Simulation summary

wurtzite ZnSe (space group P63mc, hexagonal) was studied in DFT-r2SCAN, where its atomic volume equals 22.8 Å3/atom. As measured, it has a volume of 22.39 Å³/atom (diffraction). HgInGaTe4 (space group I-4, tetragonal) was studied in DFT-r2SCAN, where its atomic volume equals 34.1 Å3/atom. Within optB86b-vdW, In3Al3SbP2As3 (space group P31m) is found to have an atomic volume of 25.9 Å3/atom. Within PET-OMat-S (machine-learned potential), CsCl-type IrGa is found to have an atomic volume of 14.3 Å3/atom. In experiments on it, the volume is 13.55 Å³/atom (diffraction). InGaPSb (space group Cm, monoclinic) was studied in DFT-PBEsol, where its atomic volume equals 26.9 Å3/atom. Within rigid-ion Morse (force field), GeTiO4 (space group Cmmm, orthorhombic) is found to have an atomic volume of 9.9 Å3/atom. Within DFT-PBE, InAlO3 (space group R32, rhombohedral) is found to have an atomic volume of 10.9 Å3/atom. Within DFT-PBEsol, xenotime YPO4 is found to have an atomic volume of 11.9 Å3/atom. Measurements on it find a volume of 11.94 Å³/atom (diffraction). Within PET-OMAD-S (machine-learned potential), NaLi3Cr2O8 (space group C2/m, monoclinic) is found to have an atomic volume of 11.5 Å3/atom. Within DFT-PBE, tetragonal CaTiO3 (space group I4/mcm) is found to have an atomic volume of 11.5 Å3/atom. Experiment gives CaTiO3 (I4/mcm) a volume of 11.76 Å³/atom (298 K, diffraction). Ti2SiGe3 (space group C2) was studied in DFT (LDA), where its atomic volume equals 14.7 Å3/atom. Cs2LiGaF6 (space group P-3m1, trigonal) was studied in DFT-PBEsol, where its atomic volume equals 16.9 Å3/atom. In experiments on Cs2LiGaF6 (P-3m1), the volume is 17.20 Å³/atom (diffraction). Within DFT-PBEsol, Ca6SiCO2 (space group Fm-3m, cubic) is found to have an atomic volume of 19.2 Å3/atom. Within DFT-PBE, Si3Ge5 (space group P-43m) is found to have an atomic volume of 22.5 Å3/atom. NaLiAg8Cl10 (space group P-1, triclinic) was studied in PBE+D4, where its atomic volume equals 21.0 Å3/atom. ordered Si0.25Ge0.75 (space group Cmcm, orthorhombic) was studied in DFT (LDA), where its atomic volume equals 21.9 Å3/atom.